IrRh2 [P-3m1] | PET-MAD-S 1.6 (machine-learned potential) | mean atomic volume: 13.9 Å^3/atom
YIn3N4 [R-3m] | PBE | mean atomic volume: 13.7 Å^3/atom
YCo3 [R-3m], (0001) in-plane biaxial strain of -1.6% | PBEsol | mean atomic volume: 13.5 Å^3/atom; vs experiment: unstrained YCo3 (R-3m): volume = 14.79 Å³/atom (diffraction)
ordered Ge0.875Si0.125 [P3m1], (0001) in-plane biaxial strain of +1% | GFN1-xTB (tight binding) | mean atomic volume: 24.4 Å^3/atom
rubidium germanium iodide [Pm-3m] | PET-MAD-S 1.6 (machine-learned potential) | mean atomic volume: 41.2 Å^3/atom; vs experiment: volume = 43.07 Å³/atom (diffraction)
PbGeMo2Te6 [R3], (0001) in-plane biaxial strain of +3% | rev-vdW-DF2 | mean atomic volume: 30.4 Å^3/atom
strontium zirconate [Imma] | MACE-MPA-0+D3(BJ) (machine-learned potential) | mean atomic volume: 14.2 Å^3/atom; vs experiment: SrZrO3 (Pnma): volume = 13.79 Å³/atom (diffraction)
Co3Al5 [Pm], (001) in-plane biaxial strain of -2% | PBEsol | mean atomic volume: 12.3 Å^3/atom
ordered Ta0.5Nb0.5As [Imm2], (001) in-plane biaxial strain of -1% | r2SCAN | mean atomic volume: 17.3 Å^3/atom
ordered Ge0.5Si0.5O2 [P6_3], at a pressure of 6 GPa | PBE | mean atomic volume: 15.1 Å^3/atom
Sb4PO4I [C2/m] | r2SCAN | mean atomic volume: 18.9 Å^3/atom
L10 FePd [P4/mmm], spins alternating (001) planes | PBEsol | mean atomic volume: 13.2 Å^3/atom
Ba6TiSiO10 [I-42m] | PBEsol | mean atomic volume: 17.0 Å^3/atom
FeNi2Se4 [Fd-3m] | LDA | mean atomic volume: 16.3 Å^3/atom
ordered Sn0.5Ge0.5 [R3m], (0001) in-plane biaxial strain of +0.8% | PBE+D3 | mean atomic volume: 30.7 Å^3/atom
zinc sulfide [P6_3mc], (0001) in-plane biaxial strain of +3% | Stillinger-Weber (force field) | mean atomic volume: 20.3 Å^3/atom; vs experiment: unstrained ZnS (8-layer polytype, P63mc): volume = 19.71 Å³/atom (diffraction)